crystal	symmetry	functional	remark	result	experiment
C20H24As2Cl2O4S4	P-1, No. 2	HSE06	-	computed least direct gap 3.26 eV; computed band gap with spin-orbit coupling 3.26 eV	-
Ag2CdGeCl6	R3, No. 146	HSE06	-	computed least direct gap 3.90 eV; computed band gap with spin-orbit coupling 3.62 eV	-
Y4C2SeS	P-6m2	HSE06	-	computed least direct gap 0.99 eV; computed band gap with spin-orbit coupling 0.52 eV	-
BaMnSnF6	P3, No. 143	HSE06	-	computed least direct gap 5.34 eV; computed band gap with spin-orbit coupling 5.31 eV	-
Be3(PO4)2·2H2O	C2/c	HSE06	-	computed least direct gap 7.91 eV; computed band gap with spin-orbit coupling 7.91 eV	-
KIO2Cl2	Cmcm	HSE06	-	computed least direct gap 4.58 eV; computed band gap with spin-orbit coupling 4.46 eV; computed least direct gap with spin-orbit coupling 4.52 eV	-
Ag2PdAuCl6	P1, No. 1	HSE06	-	computed least direct gap 1.44 eV; computed band gap with spin-orbit coupling 1.40 eV	-
Ba3CaRu2O9	P-3m1, No. 164	HSE06	-	computed least direct gap 2.63 eV	-
TlGdMnS3	Cmcm, No. 63	HSE06	-	computed least direct gap 2.88 eV; computed band gap with spin-orbit coupling 2.75 eV	-
BaDy2CoO5	Immm, No. 71	HSE06	4f levels left out	computed least direct gap 3.18 eV	-
C14H18O7	P21	HSE06	-	computed least direct gap 5.63 eV; computed band gap with spin-orbit coupling 5.61 eV	-
Rb3NaOs2O8	P-3m1, No. 164	HSE06	-	computed least direct gap 2.53 eV	-
In4Ti3Br12	Cm, No. 8	HSE06	-	computed least direct gap 1.78 eV	-
K3IrF8	I4/mmm, No. 139	HSE06	-	computed least direct gap 4.64 eV; computed band gap with spin-orbit coupling 4.63 eV; computed least direct gap with spin-orbit coupling 4.63 eV	-
double perovskite Cs2NaYCl6	-	HSE06	-	computed least direct gap 6.51 eV; computed band gap with spin-orbit coupling 6.47 eV	-
PbO	Cmcm, No. 63	HSE06	-	computed least direct gap 2.32 eV; computed band gap with spin-orbit coupling 2.01 eV; computed least direct gap with spin-orbit coupling 2.24 eV	PbO (P4/nmm): smallest direct gap = 2.84 eV (300 K, optical absorption); PbO (phase not stated): band gap = 2.76 eV
PbMnPuO5	C2/c	HSE06	-	computed least direct gap 1.66 eV	-
K2H2Po	C2/c, No. 15	HSE06	-	computed least direct gap 3.67 eV; computed band gap with spin-orbit coupling 3.03 eV; computed least direct gap with spin-orbit coupling 3.06 eV	-
PbSnBrCl3	Cmcm, No. 63	HSE06	-	computed least direct gap 3.05 eV; computed band gap with spin-orbit coupling 2.98 eV; computed least direct gap with spin-orbit coupling 3.00 eV	-
Cs2ReO2F4	C2/m, No. 12	r²SCAN	-	computed least direct gap 2.41 eV; computed band gap with spin-orbit coupling 1.79 eV	-
Na2Mn2Cl3F3	R32, No. 155	HSE06	-	computed least direct gap 5.22 eV	-
C2H10BGa	P2_12_12_1, No. 19	HSE06	-	computed least direct gap 6.65 eV; computed band gap with spin-orbit coupling 6.62 eV	-
LaAu(CO3)2	C2/c, No. 15	HSE06	-	computed least direct gap 5.20 eV; computed band gap with spin-orbit coupling 4.99 eV; computed least direct gap with spin-orbit coupling 4.99 eV	-
Ba2TiPoO6	Fm-3m, No. 225	r²SCAN	-	computed least direct gap 2.47 eV; computed band gap with spin-orbit coupling 1.90 eV	-